Computed values

Fe5Co2PdNi2 (P4/mmm); PET-OMat-S (machine-learned potential) (remark: without LO-TO splitting); top zone-centre optical mode 249 1/cm
Hf$_3$ZrC$_3$P (Pmmm); MACE-MPA-0 (machine-learned potential) (remark: without LO-TO splitting); top zone-centre optical mode 560 1/cm
α-GeTe (R3m); GGA-PBEsol (remark: without LO-TO splitting); top zone-centre optical mode 117 1/cm [observed: highest zone-centre phonon 123 cm⁻¹ (Raman)]
IrCoNiAl$_3$ intermetallic (P3m1); PET-OMat-S (machine-learned potential) (remark: without LO-TO splitting); top zone-centre optical mode 359 1/cm
rhombohedral perovskite LaGaO$_3$; GGA-PBEsol (remark: without LO-TO splitting); top zone-centre optical mode 695 1/cm
strontium lanthanum gallium oxide (SrLaGaO$_4$) (I4mm), -1.5% (100) biaxial strain; GGA-PBEsol (remark: without LO-TO splitting); top zone-centre optical mode 701 1/cm [observed: unstrained SrLaGaO4 (alloy, I4/mmm): highest zone-centre phonon 663.2 cm⁻¹ (300 K, infrared reflectance fit)]
Ge; GGA-PBEsol (remark: without LO-TO splitting); top zone-centre optical mode 300 1/cm [observed: highest zone-centre phonon 301 cm⁻¹ (Raman spectroscopy)]
scheelite-type CaSeO$_4$; GGA-PBE (remark: without LO-TO splitting); top zone-centre optical mode 810 1/cm
lithium magnesium tantalum oxide (Li$_2$MgTa$_2$O$_7$) (I4/mmm); GGA-PBEsol (remark: without LO-TO splitting); top zone-centre optical mode 854 1/cm
sodium tantalum niobium oxide (Na$_2$TaNbO$_6$) (R$\bar{3}$); SevenNet-l3i5 (machine-learned potential) (remark: without LO-TO splitting); top zone-centre optical mode 888 1/cm
NiFe intermetallic (Pm$\bar{3}$m); PET-OMat-S (machine-learned potential) (remark: without LO-TO splitting); top zone-centre optical mode 223 1/cm
Ti$_4$GaC$_2$Bi (P$\bar{6}$m2); PET-OMat-S (machine-learned potential) (remark: without LO-TO splitting); top zone-centre optical mode 605 1/cm
Pb2Zn2SeSTe2 (No. 156); GGA-PBE (remark: without LO-TO splitting); top zone-centre optical mode 278 1/cm
zirconium niobium nitride (ZrNb$_7$N$_8$) (P2/m); PET-OMat-S (machine-learned potential) (remark: without LO-TO splitting); top zone-centre optical mode 571 1/cm
Fe$_2$PtNi intermetallic (Pmm2); EAM (force field) (remark: without LO-TO splitting); top zone-centre optical mode 287 1/cm
NbZrS$_2$Te$_2$ (P$\bar{6}$m2); rVV10 (remark: without LO-TO splitting); top zone-centre optical mode 350 1/cm
ordered Ge$_{0.5}$Si$_{0.5}$O$_2$ (Cmmm), under uniaxial strain of -1.2% in the [001] direction; GGA-PBEsol (remark: without LO-TO splitting); top zone-centre optical mode 878 1/cm
layered LiCoO2 (R-3m); GGA-PBEsol (remark: without LO-TO splitting); top zone-centre optical mode 587 1/cm [observed: highest zone-centre phonon 594 cm⁻¹ (powder, Raman mapping)]
potassium niobium oxide (KNbO$_3$) (P4mm); PBE+D3(BJ) (remark: without LO-TO splitting); top zone-centre optical mode 605 1/cm [observed: KNbO3 (orthorhombic perovskite, Amm2): highest zone-centre phonon 601 cm⁻¹ (ceramic, Raman)]
MgSiPAs (R3m); PET-MAD-S 1.6 (machine-learned potential) (remark: without LO-TO splitting); top zone-centre optical mode 475 1/cm
HgTiPt$_2$ intermetallic (Fm$\bar{3}$m); GGA-PBEsol (remark: without LO-TO splitting); top zone-centre optical mode 162 1/cm
Bi2FeGaO6 (R3); MACE-MPA-0 (machine-learned potential) (remark: without LO-TO splitting); top zone-centre optical mode 598 1/cm
gallium yttrium nitride (GaYN$_2$) (Pmc2$_1$); SevenNet-l3i5 (machine-learned potential) (remark: without LO-TO splitting); top zone-centre optical mode 615 1/cm
magnesium zinc tin oxide (MgZnSn$_2$O$_6$) (R3); MACE-MPA-0 (machine-learned potential) (remark: without LO-TO splitting); top zone-centre optical mode 596 1/cm
wurtzite HgTe; GGA-PBE (remark: without LO-TO splitting); top zone-centre optical mode 125 1/cm [observed: HgTe (zinc blende, F-43m): highest zone-centre phonon 116 cm⁻¹ (film, 1.5 K, resonant Raman scattering)]
RuAl2 (I4/mmm), -0.5% uniaxial strain along [100]; MACE-MPA-0 (machine-learned potential) (remark: without LO-TO splitting); top zone-centre optical mode 420 1/cm
WMoS2Se2 (P-6m2); PET-OMAD-S+D3(BJ) (machine-learned potential) (remark: without LO-TO splitting); top zone-centre optical mode 424 1/cm
AsPO$_5$ (Cc); GGA-PBE (remark: without LO-TO splitting); top zone-centre optical mode 1307 1/cm
BiGaS$_2$Te (Imm2); PET-MAD-S 1.6 (machine-learned potential) (remark: without LO-TO splitting); top zone-centre optical mode 373 1/cm
ordered Hg$_{0.2}$Zn$_{0.8}$S (I$\bar{4}$m2); MACE-MPA-0 (machine-learned potential) (remark: without LO-TO splitting); top zone-centre optical mode 300 1/cm
scandium indium oxide (ScInO$_3$) (R3c), -4.5% (0001) biaxial strain; r²SCAN (remark: without LO-TO splitting); top zone-centre optical mode 697 1/cm
AlB2-type HfB$_2$, pressure: 12 GPa; GGA-PBEsol (remark: without LO-TO splitting); top zone-centre optical mode 869 1/cm